Compound	Space group	System	Theory	Result	experimental value
monoclinic Mo2O3(PO4)2	Pc	temperature: 300	r²SCAN+U	lattice thermal conductivity along c at 300 K by the Boltzmann equation in r2SCAN+U 2.45 W/(m K)	-
cubic LiZrIrSn	F-43m	-	DD-r²SCANH with spin-orbit coupling	computed band gap 2.06 eV	-
orthorhombic YZr2Co2NiSb3	Imm2	-	HSE06	computed band gap 1.19 eV	-
monoclinic Pt5Si3	C2/m	-	r²SCAN	formation energy -0.66 eV/atom	-
hexagonal Tc2Os3C	P63/mmc	-	time-dependent r²SCAN	main peak of electron energy loss by TDDFT 30.4 eV	-
triclinic Sc7Ti4N12	P-1	(21-2)-oriented surface	PBEsol	work function 3.25 eV	-
L12 Fe3Ga	-	-	r²SCAN	largest atomic moment 2.60 μB; magnetisation 1.76 T; size of the spin polarisation at Fermi level 48 %; lead of parallel spins over the best other order 155 meV per magnetic atom	Fe3Ga (Fm-3m): ordered moment = 2.5 μB (for Fe)
Cu2CdTiSe4	Pmn21	-	HSEsol	computed band gap 1.66 eV	-